DFT results

Crystal  Symmetry  System  experimental value  Theory  Volume [Å³ per atom]
chromium niobate (CrNbO₄)  I4̄m2  -  -  PBEsol  11.8
Sc2InGa3N6  Pm  -1% biaxial strain in the (001) plane  -  PBEsol  10.4
In₄SeS₃  P3m1  -  -  PET-MAD-S 1.6+D3(BJ) (machine-learned potential)  27.1
BaSrNBr  R3m  +1.2% uniaxial strain along [0001]  -  PET-MAD-S 1.6 (machine-learned potential)  27.1
TaNbO₅  Pm  +2% uniaxial strain along [001]  -  PET-OMat-S (machine-learned potential)  14.3
Sn₂SSe₃  P3m1  -  -  PET-MAD-S 1.6+D3(BJ) (machine-learned potential)  25.2
rutile SnO2  P42/mnm  -  volume 11.91 Å³/atom (diffraction)  LDA  12.2
Ru3Cu3Al2  R-3m  -  -  PBEsol  12.7
K₄ZnP₂  R3̄m  +1% biaxial strain in the (0001) plane  unstrained K4ZnP2 (R-3m): volume 34.53 Å³/atom (diffraction)  r2SCAN  34.7
BiGaN₂  R3̄m  -  -  PBEsol  12.9
NbMoS₂Se₂  P6̄m2  -  -  PBE+D3(BJ)  19.1
NiZnSb  F-43m  +1.5% uniaxial strain along [111]  -  PET-MAD-S 1.6 (machine-learned potential)  17.1